ordered In0.8Ga0.2As0.4Sb0.6 (#8) was studied in PET-OMat-S+D3(BJ) (machine-learned potential), where its Debye temperature Θ_D from the average sound velocity equals 212.0 K.

Within r2SCAN, In2GaN3 (P3m1) is found to have a Debye temperature Θ_D from the average sound velocity of 426.8 K.

As measured, Sc (P63/mmc) has a Debye temperature of 360 K (compiled low-temperature limit). Within MACE-MPA-0 (machine-learned potential), scandium (Sc) (#191) is found to have a Debye temperature Θ_D from the average sound velocity of 331.7 K.

In the lab, SiC (phase not stated) shows a Debye temperature of 1200 K (298 K). silicon carbide (SiC) (#24) was studied in GFN1-xTB (tight binding), where its Debye temperature Θ_D from the average sound velocity equals 802.7 K.

Ga2InN3 (#186) was studied in r2SCAN, where its Debye temperature Θ_D from the average sound velocity equals 516.2 K.

Experiment gives MnCo2Si (Fm-3m) a Debye temperature of 520 K (calorimetric, low-temperature specific heat). Heusler MnCo2Si (Fm-3m) was studied in PBE, where its Debye temperature Θ_D from the average sound velocity equals 569.0 K.

Sr2H2ClBr (P4mm) was studied in PBEsol, where its Debye temperature Θ_D from the average sound velocity equals 289.1 K.

InLaN3Sc (#44) was studied in PBEsol, where its Debye temperature Θ_D from the average sound velocity equals 324.5 K.

Al2NiRh (#123) was studied in PBEsol, where its Debye temperature Θ_D from the average sound velocity equals 496.7 K.

Within LDA, Ca2HfO6Sn (#12) is found to have a Debye temperature Θ_D from the average sound velocity of 538.9 K.

Within PBE+D3(BJ)-ATM, ordered InGa0.5Al0.5O3 (#187) is found to have a Debye temperature Θ_D from the average sound velocity of 537.0 K.

ordered MnSe0.5Te0.5 (#156) was studied in PBEsol (remark: not the ground state), where its Debye temperature Θ_D from the average sound velocity equals 142.0 K.